vdW-DF-C09 predicts that Pb_In in In1 Li2 Pd1 (space group F-43m) (on 1 of 8 sublattice sites) (remark: doubtful) has a DOS within ~0.4 eV of EF of 0.358 states/eV per atom. In experiments on CaCo2P2 (I4/mmm), a = 3.857 Å (270 K, neutron powder diffraction). GGA-PBE predicts that CaCo2P2 (space group I4/mmm) has an a-axis length of 3.853 Å and a unit-cell parameter c of 9.574 Å. r²SCAN predicts that Sb_Te in marcasite iron ditelluride (on 1 of 16 sublattice sites) has a DOS within ~0.4 eV of EF of 0.324 states/eV per atom. GGA-PBEsol predicts that an As1 Ga1 In2 P2(100) slab (space group Imm2) (8.2 Å thick layer) has an average nearest-neighbor distance of 2.454 Å, a distance between the top and bottom atomic planes of the slab of 6.705 Å and a shortest nearest-neighbor distance of 2.333 Å.